Computed values

Crystal & Space group & Case & Theory & Remark & Result & experiment \\
\hline
Ge$_{3}$P$_{4}$ & P6$_{3}$/m, no. 176 & - & PET-OMAD-S (machine-learned potential) & - & shear modulus (Hill average) 20.73 GPa; Young's modulus (Hill average) 54.49 GPa; elastic constant C11 75.80 GPa; elastic constant C12 40.85 GPa; elastic constant C13 32.08 GPa; elastic constant C33 78.86 GPa & - \\
Li2CdSnS4 & Pmn21 & +1.2% biaxial strain in the (001) plane & LDA & - & mean electron mass 0.24 electron masses & - \\
potassium lithium manganese oxide (KLiMn$_{3}$O$_{6}$) & C2, no. 5 & - & PBEsol & - & lattice constant a 5.370 Å; lattice constant b 8.466 Å; lattice constant c 5.886 Å; density 3.984 g/cm³; mean distance to the nearest neighbour 1.977 Å; β of the conventional cell 107.0 ° & - \\
wurtzite zinc sulfide & P6$_{3}$mc, no. 186 & - & r2SCAN & - & density 4.129 g/cm³; mean distance to the nearest neighbour 2.334 Å; lattice constant a 3.808 Å; lattice constant c 6.242 Å; mean distance from the S site to its 4 nearest neighbours 2.335 Å & density = 4.09 g/cm³ (wurtzite 2H, X-ray density), a = 3.81, c = 6.26 Å (α, 300 K) \\
yttrium orthoaluminate (YAlO$_{3}$) & R32, no. 155 & uniaxial strain ∥ [1$\bar{1}$00]: +2.4%, transverse dimensions constant & PBEsol & doubtful & hole mass (harmonic mean over directions) 1.703 m_e & - \\
scandium ruthenium carbide (Sc$_{3}$RuC$_{4}$) & Immm, no. 71 & (001)-plane biaxial strain: -2% & PBEsol & - & volume 11 Å³ per atom & unstrained Sc3RuC4 (Immm): volume = 11.51 Å³/atom (293 K, diffraction) \\
Sn$_{4}$S$_{3}$Se & - & 2D sheet, strained +2.25% along both in-plane axes & PBEsol & - & energy relative to the unstrained cell 6.852 meV/atom; mean in-plane stress, positive in tension 2.157 N/m & - \\
SrHg intermetallic & Pm$\bar{3}$m, no. 221 & - & PBE & - & density of states within about 0.2 eV of the Fermi level 0.578 states/eV per atom; mean Fermi velocity 6.458 10⁵ m/s; Drude plasma energy (mean over directions) 5.108 eV; resistivity times mean free path, ρλ (mean over directions) 15.77 10⁻¹⁶ Ω m² & - \\
magnesium titanium tantalum oxide (MgTiTa$_{2}$O$_{8}$) & P2, no. 3 & - & r2SCAN & - & volume 11 Å³ per atom & - \\
W2GeSi3 & Cm & - & r2SCAN & - & shortest distance from Si to its first shell of neighbours 2.584 Å; longest distance from Si to its first shell of neighbours 2.679 Å & - \\
yttrium scandium nitride (Y$_{3}$Sc$_{4}$N$_{7}$) & R3m, no. 160 & - & PBEsol & - & calculated band gap 0.0 eV & - \\
lithium vanadium niobium sulfide (Li$_{2}$VNbS$_{6}$) & R$\bar{3}$, no. 148 & - & PBE & - & calculated band gap 0.0 eV & - \\
barium titanium ruthenium oxide (Ba$_{2}$TiRuO$_{6}$) & Fm$\bar{3}$m, no. 225 & initially in the Fm-3m phase & PBE & - & energy of formation -2.4 eV per atom & - \\
SnO2 & Fd-3m & - & PET-MAD-S 1.6 (machine-learned potential) & - & volume 28 Å³ per atom & SnO2 (P42/mnm): volume = 11.92 Å³/atom (diffraction) \\
TaNb$_{5}$C$_{3}$N$_{3}$ & Cm, no. 8 & - & SevenNet-0 (machine-learned potential) & - & bulk modulus 296 GPa & - \\
Hf$_{2}$ZrS$_{3}$Se$_{3}$ & - & 2D sheet, uniaxial strain ε$_{xx}$ = +2%, x ∥ shortest lattice vector & PBE & - & ionization potential 5.9 eV & - \\
cubic BaF2 & Fm-3m & - & PBEsol & - & calculated smallest direct gap 6.639 eV & smallest direct gap = 11.0 eV (far-UV reflectance) \\
SiSn & R$\bar{3}$m, no. 166 & - & GFN1-xTB (tight binding) & - & bulk modulus 69 GPa & - \\
scandium copper gallium oxide (ScCu$_{2}$GaO$_{4}$) & C2/m, no. 12 & - & SevenNet-0+D3(BJ) (machine-learned potential) & - & lowest optical phonon at the zone centre (negative if imaginary) 83.98 cm⁻¹ & - \\
copper cadmium indium oxide (CuCdInO$_{3}$) & P3m1, no. 156 & - & MACE-MPA-0 (machine-learned potential) & - & volume 13 Å³ per atom & - \\
PZT 50/50 (Pb$_{2}$ZrTiO$_{6}$) & Amm2, no. 38 & - & PW91 & doubtful & mean electron mass 1.10 electron masses & - \\
SnCSiO$_{6}$ & P2, no. 3 & - & LDA & - & density 3.772 g/cm³; mean distance to the nearest neighbour 1.512 Å; lattice constant a 4.685 Å; lattice constant b 5.396 Å; lattice constant c 4.937 Å; β of the conventional cell 116.0 ° & - \\
MgGeNP & P3m1, no. 156 & - & PBE & - & mean electron mass 0.33 electron masses & - \\
NbP & P63/mmc & - & PBE & doubtful & mean Fermi velocity 2.818 10⁵ m/s & - \\
vanadium ruthenium oxide (VRuO$_{4}$) & Cmmm, no. 65 & uniaxial strain ∥ [001]: -1.2% & CHGNet 0.3.0 (machine-learned potential) & doubtful: it relaxed to a cell whose proportions differ from the given one's by over 8% & volume 11 Å³ per atom & - \\
Co$_{3}$Ni$_{4}$Cu intermetallic & P3m1, no. 156 & -3% biaxial strain in (10$\bar{1}$0), no Poisson relaxation & MACE-MPA-0 (machine-learned potential) & - & energy relative to the unstrained cell 30.57 meV/atom; mean in-plane stress, positive in tension -16.16 GPa & - \\
magnesium zinc oxide (MgZn$_{3}$O$_{4}$) & I$\bar{4}$2m, no. 121 & (100)-plane biaxial strain: +1.5% & PBE & - & lattice constant c 9.378 Å; density 4.756 g/cm³; mean distance to the nearest neighbour 1.997 Å; shortest distance from O to its first shell of neighbours 1.989 Å; longest distance from O to its first shell of neighbours 2.013 Å; strain normal to the (100) plane -2.262 % & - \\
zinc telluride (ZnTe) & F$\bar{4}$3m, no. 216 & (001)-plane biaxial strain: +1.2% & Stillinger-Weber (force field) & - & volume 29 Å³ per atom & unstrained ZnTe (F-43m): volume = 28.08 Å³/atom (diffraction) \\
SiGe & Cc & - & PBEsol & - & shortest distance from Ge to its first shell of neighbours 2.398 Å; longest distance from Ge to its first shell of neighbours 2.457 Å & - \\
hafnium tantalum silicide (HfTaSi$_{2}$) & R$\bar{3}$m, no. 166 & - & PET-OMat-S (machine-learned potential) & - & shear modulus (Hill average) 43.17 GPa; Young's modulus (Hill average) 117.7 GPa; elastic constant C11 201.7 GPa; elastic constant C12 93.15 GPa; elastic constant C13 133.3 GPa; elastic constant C33 162.8 GPa & - \\
AlCu intermetallic & P4/mmm, no. 123 & - & vdW-DF-cx & - & volume 13 Å³ per atom & AlCu (C2/m): volume = 14.03 Å³/atom (diffraction) \\
Hf$_{4}$Al$_{2}$CN & P$\bar{3}$m1, no. 164 & - & rev-vdW-DF2 & - & density of states within about 0.2 eV of the Fermi level 0.370 states/eV per atom & - \\